Computed values

Calculations on F4 K1 La1 (space group I4<sub>1</sub>/amd) with r²SCAN yield an energy of formation of -4.02 eV/atom.

With r2SCAN+rVV10, we obtain for Cs1 O3 Pa1 (space group Fd-3m) a volume of 19.8 Å³/atom.

With r2SCAN+rVV10, we obtain for S2 Ta5 Te2 (space group C2/m) a volume of 18.6 Å³/atom.

Calculations on Nb1 Pt1 (space group Cmcm) with GGA-PBE yield an energy of formation of -0.56 eV/atom.

Calculations on hexagonal boron nitride with substitutional carbon at B(0,0), B(1,0), B(1,1), N(0,-1), N(0,0) and N(1,1), oxygen at N(2,1) and beryllium at B(1,-1) under an applied strain of (+3%, −1%) with ΔSCF with r2SCAN yield a triplet above the ground state of 2.11 eV.

Calculations on Cd1 Cl2 (space group I-42d) with r2SCAN+rVV10 yield a volume of 28.1 Å³/atom. As measured, Cd1 Cl2 (R-3m) has a volume of 24.94 Å³/atom (diffraction).

Calculations on Be3 O4 Sr1 (space group P-62c) with HSE06 yield a theoretical band gap of 5.72 eV.

With r²SCAN, we obtain for Lu2BeO4 (space group Pnma) a theoretical least direct gap of 4.36 eV.

Calculations on CaO2 (space group I4/mmm) with r2SCAN+rVV10 yield a theoretical least direct gap of 3.61 eV.

Calculations on the (112) face of As2 Cu1 Zr1 (space group P4/nmm) with learned potential, on a structure that it relaxed and DFT didn't yield an adsorption energy of H by a learned potential, on a structure that it relaxed and DFT didn't of -0.71 eV, an adsorption energy of CH3 by a learned potential, on a structure that it relaxed and DFT didn't of 0.23 eV and an adsorption energy of H less that of CH3 by a learned potential, on a structure that it relaxed and DFT didn't of -0.94 eV.

With r2SCAN+rVV10, we obtain for Mo3 S4 Zn1 (space group P1) an energy of formation of -0.78 eV/atom.

Calculations on the (201) face of Dy1 Rh1 Si1 (space group Pnma) with r²SCAN yield a work function of 3.63 eV.

Calculations on the NV⁻ center in diamond with 0.55% ¹³C under (+0.5, +0.5, 0)% strain with r2SCAN hyperfine tensors in a cluster-correlation expansion yield a Ramsey time T2* of 3.10 µs and a Hahn-echo time T2 of 1.79 ms.

With r²SCAN, we obtain for SrBNCl2 (space group P3m1) an electronic permittivity by r2SCAN of 2.83.

With PET-MAD corrected by r2SCAN, by classical dynamics, we obtain for H10 K2 Mg3 Na2 (space group I4/mmm) (element: Na, temperature: 600, vacancies: 2) (remark: an upper limit) a log10 of Na's tracer diffusion coefficient (or its upper limit) at 600 K with 2% of its sites empty, in dynamics under a potential corrected by DFT of -5.82 cm²/s and a log ionic conductivity of Na (or its upper limit) at 600 K with 2% of its sites empty of -1.40 log₁₀ of S/cm.

Calculations on SnSe, doped with 10^18.8 cm⁻³ Na, grown at 300 °C with anion share 1 with r2SCAN yield a log10 of the holes per cm³ of 19.40 and a supersaturation of -0.214 eV.

Calculations on Mg2Cd2Se3Te on In2PAs at −0.6% strain, cation first, with As–Cd pairs with HSE06 with PBE spin-orbit shift and PBE potential alignment (remark: positive if it keeps its carrier in the second material) yield a valence band offset of 1.06 eV and a conduction band offset of 0.136 eV.

With GGA-PBEsol, we obtain for Ca3AsN (space group Im-3) an energy of formation of -1.16 eV/atom.

Calculations on the (10-12) face of Hf1 Pt3 (space group P6<sub>3</sub>/mmc) with r²SCAN yield a surface energy of 2.18 J/m2.

With r²SCAN, we obtain for the (100) face of cubic antiperovskite Ca<sub>3</sub>GeO (space group Pm-3m) (remark: may be polar) a surface energy of 1.09 J/m2.

With GGA-PBE, we obtain for Ba3Si4 (space group Immm) a density of 4.36 g/cm³, an energy above competing phases of 5 meV/atom, a cohesive energy of 3.84 eV/atom and a states at Fermi level of 0.65 per eV per atom.

Calculations on Ce1 H1 N1 (space group R-3m) with HSE06 yield a theoretical band gap of 2.20 eV.

Calculations on the (100) face of Ni1 Se2 (space group P2/m) (spin polarisation off) with r2SCAN+rVV10 yield a surface energy of 0.63 J/m2.

With r2SCAN, we obtain for AlN:Mg (N_Mg = 10^16 cm⁻³, T<sub>growth</sub> = 960 °C, anion share = 1) a Fermi level at 300 K of 0.282 eV, an acceptor level of 0.309 eV and a supersaturation of -0.922 eV.